Computed values

Formula	Space group	Functional	Remark	Result	experiment
SrLiAs	Pnma, No. 62	r²SCAN+rVV10	-	volume 22.9 Å³ per atom	volume 23.13 Å³/atom (295 K, diffraction)
LiSnP	P63mc	r²SCAN	-	electronic permittivity 10.39; lowest optical vibration 26 cm⁻¹; highest vibration at Γ, with the longitudinal shift 322 cm⁻¹; frequency of Li in step with its own copies 213 cm⁻¹	-
SnPb₂IF₅	Cm, No. 8	r²SCAN+rVV10	without LO-TO splitting	top optical phonon 374 cm⁻¹	-
ferroelectric lithium metaniobate	-	DD-r²SCANH with spin-orbit coupling	-	excess of the least direct gap over the band gap by DD-r2SCANH 0.10 eV	-
ZnNaP	P4/nmm, No. 129	optB86b-vdW	-	calculated band gap 0.88 eV	-
LiNaTe	F-43m, No. 216	r²SCAN+rVV10	-	energy of formation -1.09 eV per atom	-
In₂ZnLi₂	P4/m, No. 83	r²SCAN	-	density 5.53 g/cm³; energy above competing phases 104 meV/atom; cohesive energy 2.09 eV/atom; states at Fermi level 0.29 per eV per atom	-
BeLuF₅	C2/c, No. 15	r²SCAN	-	density 4.50 g/cm³; cohesive energy 5.75 eV/atom	-